DFT results

We ran PBE on InN (remark: doubtful) and found that its Voigt–Reuss–Hill shear modulus is 52.63 GPa, its Young's modulus (Voigt–Reuss–Hill average) is 138.3 GPa, its elastic stiffness c11 is 201.3 GPa, its elastic stiffness c12 is 96.76 GPa, its elastic stiffness c13 is 77.66 GPa and its elastic stiffness c33 is 210.5 GPa. Measurements on InN (P63mc) find a C12 of 104 GPa (298 K). Measurements on InN (P63mc) find a C11 of 225 GPa (film, grazing-incidence inelastic x-ray scattering), a C13 of 108 GPa (film, grazing-incidence inelastic x-ray scattering) and a C33 of 265 GPa (film, grazing-incidence inelastic x-ray scattering). When rock-salt CaSe (-1.2% uniaxial strain along [111]) is calculated with PBEsol, the unit-cell edge length a is 5.866 Å, the calculated density is 3.919 g/cm3, the mean nearest-neighbour distance is 2.933 Å, the minimum first-shell coordination distance d_min of Ca is 2.933 Å, the longest Ca–neighbour distance in the first coordination sphere is 2.933 Å and the average transverse strain is 0.341 %. Experimentally, unstrained CaSe (Fm-3m) has a = 5.927 Å. Experimentally, unstrained CaSe (cubic, Fm-3m) has a density of 3.8 g/cm³ (298 K).